DFT results

1. hexagonal AgCu in #187: TPSS volume 14 Å³/atom
2. hexagonal Ga5IrTi3 in #189: r2SCAN meta-GGA resistivity at 300 K 130 μΩ cm
3. monoclinic Zn3PI3 in #6, -3.6% axial strain in the [100] direction: r2SCAN meta-GGA calculated smallest direct gap 2.466 eV
4. trigonal Al3Ga3TeSe2S3 in #157: rVV10 lowest optical phonon at the zone centre (negative if imaginary) 66.53 cm⁻¹
5. tetragonal B2CTe in #122: LMBJ electron effective mass 0.28 m_e
6. In4AlP5 in R3m: DFT (PBEsol) (remark: without LO-TO splitting) highest zone-center phonon 431 cm-1
7. La3ZnCd2 in P4/mmm: DFT (PBEsol) volume 27 Å³/atom
8. orthorhombic ZnBeMgTe3 in #44: DFT (PBEsol) highest zone-centre vibration of the computed cell 452.6 cm⁻¹
9. orthorhombic MoTiSi in #69: HSE06 hybrid DFT volume 15 Å³/atom
10. SrMgZn2F8 in Cmmm, +1.6% biaxial strain in the (001) plane: B1WC calculated band gap 6.7 eV
11. tetragonal Ga2AgZr in #123: DFT (PBEsol) (remark: without LO-TO splitting) highest zone-center phonon 224 cm-1
12. trigonal In2Ti4CO in #164: SOGGA volume 14 Å³/atom
13. rhombohedral ordered Cd0.5Mg0.5S0.75Te0.25 in #160: PET-OMAD-S+D3(BJ) (machine-learned potential) formation energy -0.9 eV/atom
14. TiNb2Mo2N5 in P3m1: PET-OMAD-S (machine-learned potential) (remark: without LO-TO splitting) highest zone-center phonon 617 cm-1
15. Ba3Hf2ZrO9 in Cmmm: HSE06 hybrid DFT formation energy -3.4 eV/atom
16. trigonal Mg2SiO4 in #164, +2.4% axial strain in the [11-20] direction: r2SCAN meta-GGA (remark: without LO-TO splitting) highest zone-center phonon 980 cm-1 [experiment: unstrained Mg2SiO4 (Fd-3m): highest zone-centre phonon 834 cm⁻¹ (Raman)]